DFT results

PET-OMAD-S (machine-learned potential) run on InGa₅AsSb₅ in Cm finished: atomic volume = 28.4 Å³ per atom
r2SCAN run on MoReSe₄ in P-6m2 (remark: doubtful: it includes the strain energy of another functional's geometry) finished: ΔE_f = -0.42 eV/atom
LDA run on ordered Ge₀.₅Si₀.₅O₂ in Cmmm, applied [010]–[100] shear of +4.5% finished: calculated minimum direct energy gap = 3.283 eV
PBE run on ordered Sc₀.₈In₀.₂N in C2/m, -1% uniaxial strain parallel to [100] finished: atomic volume = 11.8 Å³ per atom
PBE run on Ba₂TiSnO₆ in Pmm2, +2% (001) biaxial strain finished: unit-cell parameter a = 4.183 angstrom, lattice constant b = 8.310 angstrom, cell parameter along the c axis = 4.110 angstrom, density = 6.244 g/cm^3, avg. NN distance r_NN = 2.162 angstrom, d_min(Ba–first shell) = 2.838 angstrom
PBEsol run on Sc₂Ti₂Se₇ in C2/m finished: Se-site bond distance averaged over the first neighbor shell = 2.543 angstrom
PET-OMat-S (machine-learned potential) run on α-quartz GeO₂ finished: atomic volume = 14.4 Å³ per atom [experiment: volume = 13.54 Å³/atom (298 K, diffraction)]
MACE-MPA-0 (machine-learned potential) run on AgGaO2 in I-42d finished: minimum optical phonon frequency ω_min at the Γ point (imaginary modes negative) = 32.83 1/cm
PET-OMat-S (machine-learned potential) run on Ta₂WCo₉ in R3m, +0.75% uniaxial strain parallel to [11-20] finished: atomic volume = 11.9 Å³ per atom
MACE-MPA-0+D3(BJ) (machine-learned potential) run on In2Al3P2As3 in R3m, at 2 GPa finished: atomic volume = 23.1 Å³ per atom
rev-vdW-DF2 run on ordered W₀.₂₅Mo₀.₇₅Te₂ in Pmm2, +2% strain along [001], no Poisson relaxation finished: σ_uniaxial (tensile > 0) = 2.385 GPa
LDA run on 3C-SiC in F-43m finished: atomic volume = 10.1 Å³ per atom [experiment: volume = 10.35 Å³/atom (diffraction)]
RPBE+SOC run on orthorhombic NiGe in Pnma, +1% biaxial strain in the (001) plane finished: calculated band-gap energy = 0.00 eV
r2SCAN run on ordered Si₀.₁₂₅Ge₀.₈₇₅ in Pmm2 finished: density = 4.962 g/cm^3, avg. NN distance r_NN = 2.429 angstrom, unit-cell parameter a = 3.990 angstrom, lattice constant b = 7.978 angstrom, cell parameter along the c axis = 5.642 angstrom, average Si-site bond length (4 nearest neighbors) = 2.411 angstrom
r2SCAN run on BiGe₂SbTe₅ in P3m1 finished: m_e* = 0.12 mₑ
PBE+D3 run on Ga4Al4N7As in Pm (remark: doubtful: it includes the strain energy of another functional's geometry) finished: ΔE_f = -0.72 eV/atom
PBE+D4 run on zinc-blende InSb in F-43m, +2% biaxial strain in the (111) plane, other dimensions held finished: minimum optical phonon frequency ω_min at the Γ point (imaginary modes negative) = 166.3 1/cm
PET-OMat-S+D3(BJ) (machine-learned potential) run on SiSSe in P3m1, at the lattice parameters of GeSSe finished: elastic tensor component C44 = 9.05 GPa
rev-vdW-DF2 run on AlB3N2As2 in Pmm2, at 4 GPa finished: atomic volume = 12.6 Å³ per atom
PBE run on Mg₅ZnS₆ in Cmmm finished: atomic volume = 17.6 Å³ per atom
HSE06@PBE run on GeS, 2D sheet, strained -0.5% along both in-plane axes finished: valence band maximum below the vacuum level = 5.36 eV
PBEsol run on Cu2InAlTe4 in I-4, +2.4% uniaxial strain along [110], other dimensions held finished: avg. NN distance r_NN = 2.611 angstrom, d_min(Te–first shell) = 2.565 angstrom, distance from tellurium to the furthest atom in its first coordination sphere = 2.824 angstrom
HSE06 run on ordered Hf₀.₅Ti₀.₅O₂ in P2₁/c finished: calculated minimum direct energy gap = 3.753 eV
PBEsol run on ordered AlP₀.₅As₀.₅ in P3m1 (remark: doubtful: it includes the strain energy of another functional's geometry) finished: ΔE_f = -0.49 eV/atom